Cs$_{2}$Ga$_{6}$Ge$_{3}$Te$_{14}$ (P$\bar{3}$m1) | r2SCAN+rVV10 | shear modulus 13 GPa | Young's modulus 34 GPa
trirutile-type Li2MoF6 (P42/mnm) | r2SCAN+U+rVV10 (remark: the magnetic order is undecided) | magnetic moment 0.2 μB per atom
Sc$_{2}$Ir$_{5}$AlB$_{2}$ (Pmmm) | r2SCAN | bulk modulus 232 GPa
Y$_{3}$O$_{3}$TeCl (R3m) | r2SCAN+rVV10 | density 5.23 g/cm³ | energy above competing phases 60 meV/atom | cohesive energy 6.50 eV/atom
Bi$_{2}$Mg$_{8}$Te$_{5}$ (P3m1) | r2SCAN+rVV10 | formation energy -0.8 eV per atom
TiCu$_{3}$P$_{2}$ (P4/mmm) | r2SCAN+rVV10 | density 6.48 g/cm³ | energy above competing phases 301 meV/atom | cohesive energy 4.27 eV/atom | states at Fermi level 0.60 per eV per atom
InMo$_{3}$N$_{5}$ (Cmcm) | r2SCAN | formation energy -0.2 eV per atom
TaSiO$_{4}$ (C2) | r2SCAN | formation energy -2.9 eV per atom
Ti$_{3}$CoB (Pm$\bar{3}$m), double counting: fixed, bands: r2scan, kelvin: 600 | r2SCAN+DMFT at 600 K with a fixed double counting, paramagnetic | paramagnet's gap by DMFT 0.0 eV | mass enhancement by DMFT 1.39 | electronic heat capacity coefficient γ by DMFT, per formula unit 27.9 mJ/(mol K²) | paramagnet's largest lasting local moment along one axis by DMFT 0.54 μB | largest instantaneous local moment along one axis by DMFT 1.56 μB
Cu2Ge2O5 (Cmmm) | r2SCAN | volume 12 Å³ per atom
Ba2CaMnSe4 (Cmc21) | r2SCAN | formation energy -2.0 eV per atom
Cr$_{4}$Si$_{3}$ (I222) | r2SCAN | formation energy -0.1 eV per atom
SrCu2F6 (C2/c) | r2SCAN+rVV10 | calculated band gap 1.4 eV
Ga$_{3}$S$_{7}$ (Cc) | r2SCAN+rVV10 | volume 23 Å³ per atom
Ca2TiReO6 (P-1) | r2SCAN | shear modulus 95 GPa | Young's modulus 241 GPa
Fe13Sn3 (Pm-3m) | r2SCAN | volume 13 Å³ per atom
Y3V4Ni2 (Fddd), double counting: fixed, bands: pbesol, kelvin: 600 | PBEsol+DMFT at 600 K with a fixed double counting, paramagnetic | paramagnet's gap by DMFT 0.0 eV | mass enhancement by DMFT 1.60 | electronic heat capacity coefficient γ by DMFT, per formula unit 40.5 mJ/(mol K²) | paramagnet's largest lasting local moment along one axis by DMFT 0.93 μB | largest instantaneous local moment along one axis by DMFT 2.24 μB
YPtB (P2$_{1}$3) | r2SCAN | formation energy -1.0 eV per atom
Ca3Sc (I-43m) | r2SCAN | largest atomic moment 0.39 μB | magnetisation 0.05 T | size of the spin polarisation at Fermi level 11 % | lead of parallel spins over the best other order 37 meV per magnetic atom
Co$_{7}$Ge (Im$\bar{3}$m), double counting: fixed, bands: pbesol, kelvin: 600 | PBEsol+DMFT at 600 K with a fixed double counting, paramagnetic | paramagnet's gap by DMFT 0.0 eV | mass enhancement by DMFT 3.45 | electronic heat capacity coefficient γ by DMFT, per formula unit 312.3 mJ/(mol K²) | paramagnet's largest lasting local moment along one axis by DMFT 1.42 μB | largest instantaneous local moment along one axis by DMFT 1.80 μB
Mn$_{3}$Co$_{4}$Pt (Amm2) | r2SCAN | largest atomic moment 3.72 μB | magnetisation 1.18 T | size of the spin polarisation at Fermi level 51 % | lead of parallel spins over the best other order -19 meV per magnetic atom
CoSc$_{2}$VN$_{4}$ (P2$_{1}$/c) | r2SCAN | volume 10 Å³ per atom
Ta$_{3}$Mn$_{2}$GaN (Fd$\bar{3}$m) | r2SCAN | bulk modulus 192 GPa
D024 HfPt3 (P63/mmc) | r2SCAN | volume 16 Å³ per atom; vs expt.: volume = 15.83 Å³/atom (diffraction)